Computed values

According to GGA-PBE, tetragonal ordered Ge$_{0.5}$Si$_{2.5}$N$_{4}$ (I$\bar{4}$) (+3% (001) biaxial strain, out-of-plane dimension fixed) (remark: doubtful) has a m$_{h}$* (harmonic average over directions) of 1.415 m_e and an energy relative to the unstrained structure of 28.53 meV/atom.
According to GGA-PBE, tetragonal ordered Cs$_{0.5}$Rb$_{0.5}$SnBr$_{3}$ (P4/mmm) (+2% equibiaxial strain in (100)) (remark: doubtful) has an energy relative to the unstrained structure of 4.397 meV/atom.
At the PET-OMAD-S (machine-learned potential) level, rutile WO2 (P42/mnm) shows a bulk elastic modulus of 285 GPa.
At the LDA (VWN) level, rhombohedral Co$_{2}$NiRu$_{2}$ (R3m) (using the Fe$_{2}$Co$_{2}$Ni cell parameters) shows a density of states within about 0.2 eV of the Fermi energy of 1.236 states/eV per atom, a spin polarisation near the Fermi level of -20.05 % and a maximum spin magnetic moment on a single atom of 1.510 μB.
According to GGA-PBEsol, B2 NbRu (Pm-3m) has a V/N of 15.4 A^3/atom. Experiment gives it a volume of 16.14 Å³/atom (diffraction).
At the GFN1-xTB (tight binding) level, triclinic ordered Si$_{2.25}$Ge$_{0.75}$N$_{4}$ (P1) (-1.5% equibiaxial strain in (100)) shows a theoretical lowest direct bandgap of 4.259 eV.
According to GGA-PBEsol, tetragonal NiO (P4$_{2}$/mmc) (+1% axial strain in the [100] direction) has a V/N of 9.6 A^3/atom. Measurements on unstrained NiO (Fm-3m) find a volume of 9.08 Å³/atom (diffraction).
At the GGA-PBE level, Tl6NbAsSe8 (P-43m) (-2% biaxial strain in the (001) plane) shows a m$_{h}$* (harmonic average over directions) of 0.901 m_e, an energy relative to the unstrained structure of 3.312 meV/atom and a mean in-plane normal stress in the tension-positive convention of -0.804 GPa.
At the GGA-PBEsol level, zinc-blende GaP (F$\bar{4}$3m) (+3% shear, axes [110] and [001]) (remark: without LO-TO splitting) shows an ω$_{max}$(Γ) of 362 1/cm. Experiment gives unstrained GaP (F-43m) a highest zone-centre phonon of 366 cm⁻¹ (300 K, infrared reflectivity).
At the GGA-PBE level, a two-dimensional crystal of Mo$_{3}$S$_{5}$Te (both in-plane lattice constants changed by +2%) shows a m$_{h}$* (harmonic average over directions) of 2.486 m_e, an energy relative to the unstrained structure of 10.09 meV/atom and a mean in-plane 2D stress (positive = tensile) of 2.740 N/m.
According to HSEsol, monoclinic CrN$_{4}$Nb$_{2}$Ti (P2/m) has a maximum spin magnetic moment on a single atom of 2.381 μB.
According to GFN1-xTB (tight binding), trigonal Al$_{2}$AsGaP$_{2}$ (P3m1) has a V/N of 21.9 A^3/atom.
According to PBEsol+D3, hexagonal Al$_{6}$Au$_{4}$Rb (P$\bar{6}$m2) (remark: doubtful: it includes the strain energy of another functional's geometry) has a formation energy from the elements of -0.38 eV/atom.
At the PBE+U level, cubic AlMn$_{4}$O$_{8}$Zn (F$\bar{4}$3m) shows a V/N of 11.2 A^3/atom.
According to PBE+D3(BJ), trigonal ordered In$_{0.25}$Ga$_{0.75}$Te (P3m1) has a mass density of 5.547 g/cm³, a mean NN distance of 2.629 angstrom, an a-axis lattice constant of 4.129 angstrom, a unit cell dimension c of 16.91 angstrom and a mean distance d$_{avg}$ of the 3 nearest atoms from the Te site of 2.727 angstrom.
According to GGA-PBE, TiTa2V5C4 (P3m1) has a theoretical E$_{gap}$ of 0.00 eV.